Crystal; Symmetry; Theory; Remark; Ratio of bulk modulus to shear modulus; Longitudinal acoustic velocity [km/s]; Shear sound velocity [km/s]; Average elastic wave velocity v_m [km/s]; Debye characteristic temperature [K]; κ_L,min [W/m-K]; experiment
monoclinic Mn2BiSrO6; Cm, no. 8; r2SCAN+U; metallic, and in good metals electrons carry most of the heat; 1.90; 5.83; 3.24; 3.61; 473; 1.3; -
cubic RhRuZrHf; F-43m, no. 216; DFT (r2SCAN); metallic, and in good metals electrons carry most of the heat; 4.58; 4.64; 1.91; 2.16; 249; 0.71; -
Li2GdIO6; R-3; DFT (r2SCAN); -; 1.78; 5.96; 3.38; 3.75; 491; 1.4; -
orthorhombic NiTmB4; Pbam, no. 55; DFT (r2SCAN); metallic, and in good metals electrons carry most of the heat; 1.34; 7.25; 4.44; 4.90; 693; 2.0; -
monoclinic InTe; C2/m, no. 12; r2SCAN+rVV10; -; 1.60; 2.68; 1.56; 1.73; 162; 0.32; InTe (I4/mcm): Debye temperature 169 K (single crystal, calorimetric, T^3 term of the specific heat)
monoclinic K4B10O19H4; C2/c, no. 15; DFT (r2SCAN); -; 1.76; 5.24; 2.98; 3.31; 443; 1.3; -
tetragonal Al2PdSc3; P4/mmm, no. 123; DFT (r2SCAN); metallic, and in good metals electrons carry most of the heat; 2.05; 5.90; 3.21; 3.58; 401; 0.97; -
orthorhombic In2ZnPd2; Immm, no. 71; DFT (r2SCAN); metallic, and in good metals electrons carry most of the heat; 3.23; 4.07; 1.90; 2.14; 243; 0.64; -